Simulation summary

According to AM05, Cr2GeC MAX phase has a cell volume per atom of 10.8 Å³ per atom.
At the OFR2 level, L12 Pd3Sn shows a cell volume per atom of 15.8 Å³ per atom. As measured, Pd3Sn (Pm-3m) has a volume of 15.71 Å³/atom (diffraction).
According to rev-vdW-DF2, helvite (Be3Mn4Si3O12S) has a cell volume per atom of 12.3 Å³ per atom. Experimentally, it has a volume of 12.14 Å³/atom (diffraction).
According to PBE0, AlB2-type ThSi2 has a cell volume per atom of 20.2 Å³ per atom. Experimentally, it has a volume of 20.38 Å³/atom (diffraction).
At the B3LYP level, Ba(IO3)2·H2O [C2/c] shows a cell volume per atom of 16.1 Å³ per atom. Experiment gives it a volume of 14.91 Å³/atom (diffraction).
According to OFR2, Mo2S3 [P21/m] has a cell volume per atom of 16.3 Å³ per atom. Experimentally, it has a volume of 16.48 Å³/atom (diffraction).
At the PBEsol, at 300 K with vibrations, on the crystal relaxed again in that level, Ni3V2O8 [Cmce] shows a cell volume per atom of 10.4 Å³ per atom. Experiment gives Ni3V2O8 (Cmce) a volume of 10.70 Å³/atom (299 K, diffraction).
At the DFT-r2SCAN level, hexagonal perovskite Ba5Ta4O15 shows a cell volume per atom of 14.5 Å³ per atom. In the lab, Ba5Ta4O15 (P-3m1) shows a volume of 14.23 Å³/atom (diffraction).